Calculated properties

La2CuSnO6 (R-3) was studied in DFT-PBE, where its magnetic moment equals 0.1 μB per atom.
WVS3Se (P3m1) (lattice fixed to that of WMoS3Se) was studied in hybrid DFT (HSE06), where its largest single-site spin moment (m_max) equals 1.103 μB.
Hg3PO4Cl (P213) was studied in SevenNet-0+D3(BJ) (machine-learned potential), where its volume equals 16 Å³/atom. Experiment gives it a volume of 15.83 Å³/atom (diffraction).
Mg4MoN4 (P-43m) was studied in PET-OMat-S (machine-learned potential), where its volume equals 13 Å³/atom.
MnCoSe (F-43m) (lattice fixed to that of MnCoTe) was studied in DFT-PBEsol, where its mean NN distance equals 2.498 Å and its average distance from the Se site to its 4 nearest neighbors equals 2.498 Å.
half-Heusler TiNiSi (-3.6% biaxial strain parallel to (110), zero out-of-plane strain) was studied in DFT-PBE, where its mean NN distance equals 2.334 Å, its minimum distance from Ni to its nearest neighbors equals 2.332 Å and its maximum first-shell bond length around nickel equals 2.380 Å.
TiSiC2 (P3m1) (ε_[11-20] = -0.8%, uniaxial) was studied in DFT-PBEsol, where its average strain perpendicular to the loading direction equals 0.200 %.
CuCo2 (P-3m1) was studied in PET-OMat-S (machine-learned potential), where its B0 equals 175 GPa.
BaSrTa2O6 (P4/mmm) (ε_[100] = +1.6%, uniaxial) was studied in DFT-PBE, where its volume equals 14 Å³/atom.
Ba3Ti2SnO9 (Cmmm) (ε_[100] = -2.4%, uniaxial) was studied in r2SCAN+D3(BJ)-ATM, where its computed direct gap Eg,dir equals 2.797 eV.
A sheet of TaS2 was studied in DFT (LDA), where its frequency of the lowest Γ-point optical mode (negative values denote imaginary frequencies) equals 227.1 1/cm.
Sc3GaN4 (R-3m) was studied in PET-MAD-S 1.6 (machine-learned potential), where its G_VRH equals 130.8 GPa, its E_Hill equals 326.2 GPa, its c11 equals 429.2 GPa, its c12 equals 128.6 GPa, its c13 equals 96.93 GPa and its c33 equals 430.5 GPa.